According to r²SCAN+D4, a neutral vacant bismuth site (VBi) in BiGa<sub>2</sub>O<sub>8</sub>Sb in No. 65 (48-atom host supercell, chemical potentials taken from the elemental phases) has a defect formation energy of 11.4 eV.
At the TASK level, Ga3B4P7 in I-4m2 shows a theoretical widest gap in the density of states around E<sub>F</sub> of 0.856 eV and a theoretical energy separation between the highest filled and lowest empty states of 0.856 eV.
At the HSE level, a neutral Te vacancy (site 2 of 3) in Cd5HgSe3Te3 in P3m1 (36-atom cell) shows an average nearest-neighbor outward relaxation at the defect site of -0.194 Å and a greatest distance moved by any host atom of 1.972 Å.
According to r²SCAN+rVV10, C<sub>11</sub>K<sub>6</sub>Pd<sub>6</sub>Rb<sub>6</sub>Si in No. 157 has a theoretical widest gap in the density of states around E<sub>F</sub> of 1.206 eV and a theoretical energy separation between the highest filled and lowest empty states of 1.206 eV.
At the GGA-PBEsol level, the (1 1 0) surface plane of Ga<sub>5</sub>Mg in No. 12 (11.0 Å thick layer) shows a mean NN distance of 2.752 Å, a geometric slab thickness excluding atomic radii of 9.399 Å and a minimum interatomic distance of 2.716 Å.
According to LDA, the (0 1 0) surface plane of CGe<sub>4</sub>Sn in No. 8 (3.8 Å thick layer) has an electron affinity of 4.2 eV.
At the r²SCAN level, the (1 0 1) surface plane of Sc<sub>5</sub>Si<sub>3</sub> in No. 140 (7.1 Å thick layer) shows a WF of 3.5 eV.
According to LDA, Au<sub>2</sub>NiZn in No. 99 (remark: doubtful: it includes the strain energy of another functional's geometry) has a formation enthalpy of -0.1 eV per atom.
At the PBEsol+DMFT level, Hf2ZrTiN4 in P3m1 shows a largest lasting magnetic moment of any d shell in the paramagnetic regime of 0.055 μ_B and a max. instantaneous d moment of 1.398 μ_B.
According to r²SCAN+rVV10, iron at the platinum position (FePt) in AlBaMgPt<sub>2</sub> in No. 119 (1 in every 10 substituted) (remark: doubtful: it includes the strain energy of another functional's geometry) has a substitution energy E<sub>sub</sub> of 3.1 eV.
According to r²SCAN, the (1 0 0) surface plane of AgFe<sub>2</sub>Pd<sub>8</sub> in No. 12 (6.6 Å thick layer) (remark: doubtful: the result may have an error that comes from the set-up or the analysis) has a largest local spin magnetic moment μ<sub>spin</sub> of 3.625 μ_B.
At the GGA-PBEsol level, N substituting for C in TiTaC2 in I41/amd (1 in 16) (remark: doubtful) shows a substitution energy E<sub>sub</sub> of -1.6 eV.
At the HISS level, the (0 0 1) surface plane of Se<sub>3</sub>Y<sub>2</sub> in No. 70 (18.1 Å thick layer) shows a theoretical bandgap energy of 2.7 eV.
According to HSE12s, the (1 1 0) surface plane of P<sub>2</sub>ScZr in No. 123 (5.2 Å thick layer) (remark: doubtful) has a WF of 3.7 eV.
At the r²SCAN level, PdNi3N in C2/m shows a mean density of states in a window of roughly ±0.4 eV centred on E<sub>F</sub> of 1.155 states/eV per atom.
At the PET-MAD-S 1.6 (machine-learned potential) level, the (0 0 1) surface plane of HgP<sub>2</sub> in No. 96 (19.6 Å thick layer) shows a specific surface energy of 0.4 J m-2.
At the r²SCAN level, the (110) surface of NbPdGa in I4mm (10.2 Å film) shows a mean NN distance of 2.615 Å, a geometric slab thickness excluding atomic radii of 8.681 Å and a minimum interatomic distance of 2.477 Å.
At the GGA-PBEsol level, Mg<sub>2</sub>O<sub>6</sub>TiZr in No. 146 shows an average volume per atom of 11 Å^3/atom.
According to MACE-MPA-0 (machine-learned potential), ordered Hf<sub>0.2</sub>Ti<sub>0.8</sub>N in No. 139 has a G<sub>H</sub> of 150.2 GPa, a Hill-averaged Young's modulus of 374.8 GPa, an elastic stiffness coefficient c<sub>11</sub> of 465.6 GPa, an elastic stiffness coefficient c<sub>12</sub> of 188.4 GPa, an elastic stiffness coefficient c<sub>13</sub> of 118.0 GPa and an elastic stiffness coefficient c<sub>33</sub> of 456.8 GPa. As measured, Hf0.2Ti0.8N (alloy, Fm-3m) has a Young's modulus of 447 GPa (film, Berkovich nanoindentation).
At the GGA-PBEsol level, silicon at the phosphorus position (SiP) in LaPS in No. 62 (dopant: Si, 12.5%) (remark: doubtful) shows a net spin magnetic moment per cell of 0.250 μ_B and a largest local spin magnetic moment μ<sub>spin</sub> of 0.044 μ_B.
At the HSE level, the (0 1 0) surface plane of F<sub>5</sub>Rb<sub>2</sub>Ti in No. 71 (12.6 Å thick layer) shows a magnetic moment per atom of 0.1 μB/atom.
According to mBEEF, AgLaSeTe in No. 166 (remark: doubtful: it includes the strain energy of another functional's geometry) has a formation enthalpy of -1.3 eV per atom.
According to GGA-PBEsol, Cd<sub>4</sub>Hg<sub>6</sub>SSe<sub>4</sub>Te<sub>5</sub> in No. 6 has an average volume per atom of 31 Å^3/atom.
According to GGA-PBEsol, indium at the silicon position (InSi) in cubic BaSi<sub>2</sub> (1 in every 16 substituted) (remark: doubtful) has a substitution energy E<sub>sub</sub> of 0.3 eV.
At the GGA-PBEsol level, Nb<sub>3</sub>Pt<sub>2</sub>V<sub>3</sub> in No. 155 shows a minimum optical phonon frequency ω<sub>min</sub> at the Γ point (imaginary modes negative) of 76.78 1/cm.
At the r²SCAN level, the (001) surface of Ti2Nb3N5 in C2/m (14.5 Å film) shows a mean NN distance of 2.073 Å, a geometric slab thickness excluding atomic radii of 13.64 Å and a minimum interatomic distance of 1.907 Å.
According to OFR2, a (001) film of LaPdGe2 (about 9 Å thick, with Lu for the outermost La) has a WF of 4.3 eV.
At the r²SCAN level, ruthenium at the silicon position (RuSi) in orthorhombic MgN<sub>2</sub>Si (1 in every 8 substituted) shows a theoretical energy separation between the highest filled and lowest empty states of 1.187 eV.
At the PET-OMat-S (machine-learned potential) level, Ag<sub>4</sub>Ba<sub>3</sub>Sn<sub>2</sub> in No. 12 shows a B<sub>0</sub> of 30 GPa.
At the GGA-PBEsol level, the (0 1 0) surface plane of Cu<sub>2</sub>FePt<sub>3</sub> in No. 65 (11.7 Å thick layer) shows a magnetic moment per atom of 0.7 μB/atom.
At the r²SCAN+D3(BJ) level, Cd substituting for In (site 2 of 2) in epsilon-InSe in P-6m2 (1 in 16) (remark: doubtful) shows a substitution energy E<sub>sub</sub> of 0.8 eV.
At the PET-MAD-S 1.6 (machine-learned potential) level, Cs<sub>2</sub>H<sub>6</sub>Si in No. 164 (remark: doubtful: it relaxed to a cell whose proportions differ from the given one's by over 8%) shows a formation enthalpy of -0.2 eV per atom.